Zn2GeO4 (R-3), Bi substituting for Ge, 1 in 6 / DD-PBE0 (remark: doubtful) / calculated widest gap near the Fermi level 2.485 eV [expt.: undoped Zn2GeO4 (R-3): band gap 4.68 eV]
tetragonal zircon BiVO4 (I41/amd), (100) surface, 7.3 Å film / HISS+SOC (remark: doubtful: it includes the strain energy of another functional's geometry) / surface energy 0.24 J/m2
triclinic PdAu7Ag4 (P-1), neutral antisite Ag on the Au sublattice (site 4 of 4), 24-atom cell, chemical potentials of the pure elements / HSE (remark: doubtful: it includes the strain energy of another functional's geometry) / formation energy -0.04 eV
Cd2OSe (Cmc21), (110) surface, 10.8 Å film / GGA-PBEsol (remark: doubtful: the cells may differ in a second way, such as a distortion that only some of them made, so their differences needn't come from the stated change) / electron affinity 4.93 eV
monoclinic Cs4Pb4I3Cl9 (Pm) / GGA-PBEsol (remark: doubtful) / hole mass (harmonic mean over directions) 1.664 m_e
In8Se, film, in (100) orientation,, t ≈ 11 Å, outermost In atoms replaced with Al / GGA-PBEsol / work function 4.13 eV
orthorhombic LaCuO3(100) surface (Pbcm), thickness t = 8.0 Å / r²SCAN / electron affinity 4.17 eV
orthorhombic Ag2SnSTe2(100) surface (Cmc21), thickness t = 19.9 Å / r2SCAN+D3(BJ) / electron affinity 4.59 eV
tetragonal MnTe4 (P4/mcc) / PET-OMat-S (machine-learned potential) (remark: not the ground state) / formation energy -0.01 eV/atom
hexagonal Ru2Co(11-20) surface (P-6m2), thickness t = 6.6 Å / HSEsol / density of states within about 0.2 eV of the Fermi level 0.542 states/eV per atom / spin polarisation near the Fermi level -4.82 % / largest spin moment on one atom 2.248 μB
KGeF3, film, in (100) orientation,, ca. 14 Å thick, in the ordered crystal's own setting, outermost K sites occupied by Cs / HSE / calculated smallest direct gap 4.493 eV
trigonal NiSe2 (P-3m1), nanosheet, layer count 3 / TASK / density of states within about 0.2 eV of the Fermi level 0.465 states/eV per atom
BaCuAsS4 (I-4), Se substituting for S, 3.12% Se / r²SCAN / lattice constant a 6.894 Å / lattice constant c 8.001 Å / mean distance from the doped site to its 2 nearest neighbours 2.379 Å / change in volume per atom 0.452 %
4H-GeC, neutral vacancy on the Ge sublattice (site 2 of 2), cell size N_atoms = 32 / AM05 (remark: doubtful) / net spin moment of the cell 0.439 μB / largest spin moment on one atom 0.218 μB
monoclinic B6P3AsSb2 (Cm), neutral interstitial As, 36-atom cell, chemical potentials of the pure elements / PET-OMat-S (machine-learned potential) / formation energy 6.16 eV
pyrite-type PdSe2, Nb dopant on a Pd site, 1 in every 8 substituted / GGA-PBEsol (remark: doubtful) / substitution energy -0.61 eV
rhombohedral SnTe2 (R-3m) / SCAN+rVV10 / formation energy -0.07 eV/atom
orthorhombic ZrAu3(100) surface (Pmmn), thickness t = 9.6 Å / GGA-PBEsol / density of states within about 0.2 eV of the Fermi level 0.646 states/eV per atom
hexagonal TiMoB4 (P6/mmm), neutral vacancy on the Mo sublattice, cell size N_atoms = 24 / HSE / density of states within about 0.4 eV of the Fermi level 0.242 states/eV per atom
MgCd3Sn2O8 (Pm) / DD-r2SCANH / calculated band gap 3.48 eV
PtCuAl (F-43m) / vdW-DF3-opt1 / calculated band gap 0.00 eV
RuCu, film, in (11-20) orientation,, with a thickness of about 8 Å / BEEF-vdW / density of states within about 0.2 eV of the Fermi level 1.333 states/eV per atom
MnCoNi2 (P4/mmm) / r²SCAN / lattice constant a 3.626 Å / lattice constant c 3.470 Å
MnNiN2 (I-42d), Mg substituting for Ni, 1 in 8 / HSE (remark: doubtful: the cells may differ in a second way, such as a distortion that only some of them made, so their differences needn't come from the stated change) / substitution energy -2.05 eV
Ca2Pt2Cd, (010) film, about 9 Å thick, with Au for the outermost Pt / r²SCAN / work function 3.89 eV
L10 VIr (P4/mmm) / PET-OMat-S (machine-learned potential) / volume 13.9 Å³/atom [expt.: volume 13.79 Å³/atom (diffraction)]
double perovskite Ca2CrSbO6(010) surface, thickness t = 8.3 Å / MACE-MPA-0 (machine-learned potential) / surface energy 1.27 J/m2
monoclinic HgZn4S3Te2(010) surface (Cm), thickness t = 8.1 Å / HISS / calculated band gap 2.98 eV
orthorhombic HgZn2S3(010) surface (Cmc21), thickness t = 10.2 Å / HSE12 / ionization potential 6.42 eV
Sn3S5Se, Bi substituting for S (site 2 of 2) in a sheet, 1 in 20 / HSE / net spin moment of the cell 1 μB / largest spin moment on one atom 0.280 μB
Zr2O (P-3m1) / GGA-PBEsol / density of states within about 0.4 eV of the Fermi level 0.394 states/eV per atom
triclinic InGaB2As4 (P1), neutral antisite Ga on the As sublattice (next to 3 B), cell size N_atoms = 32 / HSE / calculated widest gap near the Fermi level 0.634 eV / calculated gap between filled and empty levels 0.000 eV